TiSi2C3 in Pmm2; r²SCAN; D_calc: 3.445 g/cm³; average nearest-neighbor distance ⟨dNN⟩: 1.914 Å; cell parameter a: 3.146 Å; b-axis lattice constant: 9.503 Å; lattice parameter c: 4.517 Å; avg. NN distance at the Ti site (4 neighbors): 2.019 Å
ScHf2Ir3 in P4/mmm, No. 123; r²SCAN; D_calc: 15.83 g/cm³; average nearest-neighbor distance ⟨dNN⟩: 2.807 Å; cell parameter a: 3.117 Å; lattice parameter c: 10.57 Å; avg. NN distance at the Ir site (14 neighbors): 3.006 Å
AgHg2BSe3S in Pmn2_1, No. 31; HSE06; D_calc: 7.032 g/cm³; average nearest-neighbor distance ⟨dNN⟩: 2.226 Å; cell parameter a: 8.114 Å; b-axis lattice constant: 6.957 Å; lattice parameter c: 6.599 Å; average nearest-neighbor distance for sulfur atoms: 1.907 Å
Ag2ZnPbS2Te2 in Fmm2, No. 42; r²SCAN; D_calc: 6.062 g/cm³; average nearest-neighbor distance ⟨dNN⟩: 2.495 Å; cell parameter a: 7.759 Å; b-axis lattice constant: 8.630 Å; lattice parameter c: 13.21 Å; avg. NN distance at the Pb site (4 neighbors): 2.898 Å
TaWCoRu5 in Immm; r²SCAN; D_calc: 13.90 g/cm³; average nearest-neighbor distance ⟨dNN⟩: 2.696 Å; cell parameter a: 5.397 Å; b-axis lattice constant: 5.398 Å; lattice parameter c: 7.619 Å; mean Ta–neighbor distance (12 nearest neighbors): 2.697 Å
ordered MgSe0.5S0.5 in Pmc2_1, No. 26; r²SCAN; D_calc: 2.726 g/cm³; average nearest-neighbor distance ⟨dNN⟩: 2.479 Å; mean Se–neighbor distance (4 nearest neighbors): 2.562 Å; mean S–neighbor distance (4 nearest neighbors): 2.458 Å
selenium tetrafluoride (SeF4) in P2_1, No. 4, at a pressure of 2 GPa; rVV10; D_calc: 3.648 g/cm³; average nearest-neighbor distance ⟨dNN⟩: 1.813 Å; min. Se–1NN distance: 1.743 Å; maximum first-shell bond length around selenium: 1.929 Å
Ba5Mg in P-62m, No. 189; GGA-PBEsol; D_calc: 4.007 g/cm³; average nearest-neighbor distance ⟨dNN⟩: 4.007 Å; cell parameter a: 7.169 Å; lattice parameter c: 6.619 Å; avg. NN distance at the Ba site (12 neighbors): 4.119 Å
ordered Mg0.5Zn0.5I in P6_3/mmc, No. 194; r²SCAN; D_calc: 3.301 g/cm³; average nearest-neighbor distance ⟨dNN⟩: 3.223 Å; cell parameter a: 4.149 Å; lattice parameter c: 23.18 Å; avg. NN distance at the Zn site (8 neighbors): 4.141 Å
NbNiGe in I4/mmm, No. 139; r²SCAN; D_calc: 8.709 g/cm³; average nearest-neighbor distance ⟨dNN⟩: 2.488 Å; cell parameter a: 3.634 Å; lattice parameter c: 12.95 Å; minimum distance from Ni to any other atom: 2.406 Å
ordered Ge0.5Si0.5HfSb in P-4m2, No. 115; r²SCAN; D_calc: 9.568 g/cm³; average nearest-neighbor distance ⟨dNN⟩: 2.807 Å; cell parameter a: 3.765 Å; lattice parameter c: 8.584 Å; avg. NN distance at the Hf site (9 neighbors): 2.908 Å
IrRe3 in Pm-3m; r²SCAN; D_calc: 21.48 g/cm³; average nearest-neighbor distance ⟨dNN⟩: 2.738 Å; cell parameter a: 3.872 Å; avg. NN distance at the Re site (12 neighbors): 2.738 Å
Ba2P in I4_1/amd, No. 141; r²SCAN; D_calc: 3.458 g/cm³; average nearest-neighbor distance ⟨dNN⟩: 3.156 Å; cell parameter a: 6.464 Å; lattice parameter c: 14.05 Å; avg. NN distance at the Ba site (3 neighbors): 3.220 Å
NiSnF6 in R-3; HSE06; D_calc: 4.329 g/cm³; average nearest-neighbor distance ⟨dNN⟩: 1.974 Å; cell parameter a: 5.302 Å; lattice parameter c: 13.77 Å; avg. NN distance at the Ni site (4 neighbors): 2.008 Å [expt.: a = 5.15 Å (powder, uncertain last digit)]
Al2BSb3 in I-4m2; r²SCAN; D_calc: 4.646 g/cm³; average nearest-neighbor distance ⟨dNN⟩: 2.519 Å; cell parameter a: 4.128 Å; lattice parameter c: 18.04 Å; avg. NN distance at the Sb site (4 neighbors): 2.558 Å
ordered Hg0.75Zn0.25S in I-42m, No. 121; r²SCAN; D_calc: 6.820 g/cm³; average nearest-neighbor distance ⟨dNN⟩: 2.425 Å; cell parameter a: 5.792 Å; lattice parameter c: 11.54 Å; avg. NN distance at the S site (4 neighbors): 2.509 Å
rock-salt NbC in Fm-3m, -1% biaxial strain in the (110) plane; r²SCAN; D_calc: 7.845 g/cm³; average nearest-neighbor distance ⟨dNN⟩: 2.219 Å; min. C–1NN distance: 2.219 Å; maximum first-shell bond length around carbon: 2.237 Å; ε⊥ (normal to the (110) plane): 0.681 % [expt.: unstrained NbC (face-centred cubic, Fm-3m): density = 7.82 g/cm³]
Ba2CaAu in Amm2, No. 38; r²SCAN; D_calc: 4.757 g/cm³; average nearest-neighbor distance ⟨dNN⟩: 3.242 Å; cell parameter a: 4.239 Å; b-axis lattice constant: 5.155 Å; lattice parameter c: 16.35 Å; avg. NN distance at the Ca site (2 neighbors): 3.080 Å
ordered Ba0.25Sr0.75O2 in Immm, No. 71; r²SCAN; D_calc: 4.990 g/cm³; average nearest-neighbor distance ⟨dNN⟩: 1.860 Å; cell parameter a: 5.119 Å; b-axis lattice constant: 6.729 Å; lattice parameter c: 10.21 Å; mean Ba–neighbor distance (10 nearest neighbors): 2.695 Å
CoCu in Pm-3m, No. 221; r²SCAN; D_calc: 9.125 g/cm³; average nearest-neighbor distance ⟨dNN⟩: 2.437 Å; cell parameter a: 2.814 Å; avg. NN distance at the Cu site (8 neighbors): 2.437 Å
HfTi2Pt4Bi4 in I-42m; r²SCAN; D_calc: 12.18 g/cm³; average nearest-neighbor distance ⟨dNN⟩: 2.712 Å; cell parameter a: 6.439 Å; lattice parameter c: 12.43 Å; average distance from the Bi site to its first coordination shell: 2.904 Å
La2SbTe in P4/mmm, No. 123; r²SCAN; D_calc: 6.307 g/cm³; average nearest-neighbor distance ⟨dNN⟩: 3.256 Å; cell parameter a: 4.616 Å; lattice parameter c: 6.513 Å; avg. NN distance at the Sb site (6 neighbors): 3.262 Å
NiPt2Cu in Pmmm, No. 47; GGA-PBEsol; D_calc: 16.29 g/cm³; average nearest-neighbor distance ⟨dNN⟩: 2.610 Å; cell parameter a: 2.715 Å; b-axis lattice constant: 3.553 Å; lattice parameter c: 5.416 Å; avg. NN distance at the Ni site (12 neighbors): 2.642 Å
As2CuO4 in P4/ncc, No. 130; r²SCAN (remark: not the ground state); D_calc: 4.969 g/cm³; average nearest-neighbor distance ⟨dNN⟩: 1.830 Å; cell parameter a: 8.433 Å; lattice parameter c: 5.214 Å; avg. NN distance at the As site (4 neighbors): 1.956 Å [expt.: As2CuO4 (trippkeite, P42/mbc): density = 4.49 g/cm³ (single crystal)]
K3Ag3P2 in R-3m, No. 166; r²SCAN; D_calc: 3.953 g/cm³; average nearest-neighbor distance ⟨dNN⟩: 2.810 Å; cell parameter a: 5.932 Å; lattice parameter c: 20.80 Å; mean P–neighbor distance (3 nearest neighbors): 2.456 Å
Ti3NbAl2 in P-3m1, No. 164; r²SCAN; D_calc: 4.856 g/cm³; average nearest-neighbor distance ⟨dNN⟩: 2.680 Å; cell parameter a: 4.580 Å; lattice parameter c: 5.469 Å; avg. NN distance at the Nb site (14 neighbors): 2.937 Å
CuAgHgGeS3Te in P1; r²SCAN; D_calc: 5.925 g/cm³; average nearest-neighbor distance ⟨dNN⟩: 2.378 Å; cell parameter a: 5.746 Å; b-axis lattice constant: 5.858 Å; lattice parameter c: 6.828 Å; mean Ag–neighbor distance (4 nearest neighbors): 2.608 Å
Ca2Zr2PbGeO10 in P1, No. 1; r²SCAN; D_calc: 5.333 g/cm³; average nearest-neighbor distance ⟨dNN⟩: 1.988 Å; cell parameter a: 5.480 Å; b-axis lattice constant: 6.003 Å; lattice parameter c: 7.545 Å; mean Ge–neighbor distance (4 nearest neighbors): 1.773 Å
InAlNSb in P2221; GGA-PBEsol; D_calc: 5.566 g/cm³; average nearest-neighbor distance ⟨dNN⟩: 2.203 Å; cell parameter a: 5.188 Å; b-axis lattice constant: 6.238 Å; lattice parameter c: 5.117 Å; avg. NN distance at the N site (4 neighbors): 2.074 Å
BaInN in P4/nmm, No. 129; r²SCAN; D_calc: 6.147 g/cm³; average nearest-neighbor distance ⟨dNN⟩: 2.306 Å; cell parameter a: 4.103 Å; lattice parameter c: 8.540 Å; avg. NN distance at the Ba site (5 neighbors): 2.883 Å
Mo4InGeC2 in P-6m2; r²SCAN; D_calc: 8.843 g/cm³; average nearest-neighbor distance ⟨dNN⟩: 2.295 Å; cell parameter a: 3.139 Å; lattice parameter c: 13.10 Å; avg. NN distance at the In site (12 neighbors): 3.064 Å
TiNbGa2As2 in P4mm, No. 99; r²SCAN; D_calc: 7.028 g/cm³; average nearest-neighbor distance ⟨dNN⟩: 2.604 Å; cell parameter a: 3.580 Å; lattice parameter c: 7.930 Å; avg. NN distance at the Ga site (8 neighbors): 2.679 Å